Simulation summary

* Ni0.75Fe0.25Si (P213), random mixed crystal: r²SCAN volume 10.9 Å³ per atom
* monoclinic Cu1 Nb1 O3 (P21/c): r²SCAN volume 11.1 Å³ per atom; vs experimental value: Cu1 Nb1 O3 (C2/m): volume = 13.54 Å³/atom (diffraction)
* Sr4Hf0.714Ti2.286O10 (I4/mmm), random alloy: r²SCAN volume 13.1 Å³ per atom
* Co0.254Ir0.746 (Fm-3m), random mixed crystal: r²SCAN volume 13.5 Å³ per atom
* cubic Si6 Tc7 U4 (Im-3m): r²SCAN volume 16.2 Å³ per atom
* Ba0.095Sr0.905TiO3 (Pm-3m), random mixed crystal: r²SCAN volume 12.1 Å³ per atom
* rhombohedral O6 Ta3 Ti1 (R-3): r2SCAN+U volume 13.0 Å³ per atom
* Cu0.267Ag0.733GaO2 (R-3m), random mixed crystal: r²SCAN volume 11.7 Å³ per atom
* V0.25Pb0.75O (P4/nmm), random mixed crystal: r2SCAN+rVV10 volume 18.5 Å³ per atom
* CaRh0.75Sn0.25O3 (Pnma), random mixed crystal: r²SCAN volume 11.6 Å³ per atom
* rhombohedral Ba1 Br6 Ga2 (R3): r2SCAN+rVV10 volume 35.2 Å³ per atom
* Rh0.267Co0.733Al (Pm-3m), random mixed crystal: r²SCAN volume 11.9 Å³ per atom
* Rh0.375Ge0.625Se (Pnma), random mixed crystal: r2SCAN+rVV10 (remark: The cell didn't keep the structure that is given, since its atoms moved up to 0.9 Å from their sites, so its values are those of a distorted form) volume 20.1 Å³ per atom
* cubic perovskite SrCrO3 (Pm-3m): r²SCAN volume 11.1 Å³ per atom
* InNb0.75Ta0.25O4 (P2/c), random mixed crystal: r²SCAN volume 12.1 Å³ per atom
* orthorhombic Te5 Zr1 (Cmcm): r2SCAN+rVV10 volume 33.9 Å³ per atom